compound	space group	functional	atomic volume [Å³/atom]	expt.
Ca2 O6 Ti1 Zr1	C2/m	PBE	12.4	-
Au1 In1 Te2	R3m	PBE	34.6	-
rh-In2O3	-	PBEsol	12.8	volume = 12.61 Å³/atom (diffraction)
Al1 As3 Ga1 In1	P3m1	PBE	25.6	-
Cd1 S1 Se1 Zn1	P3m1	PET-OMat-S (machine-learned potential)	24.9	-
Rh2CdPb2Ge	Fmm2	PBE	20.7	-
Ga1 In1 O4 Zn1	R3m	PET-MAD-S 1.6 (machine-learned potential)	11.6	-
Li	R-3m	WC	20.1	Li (Im-3m): volume = 21.05 Å³/atom (20 K, diffraction)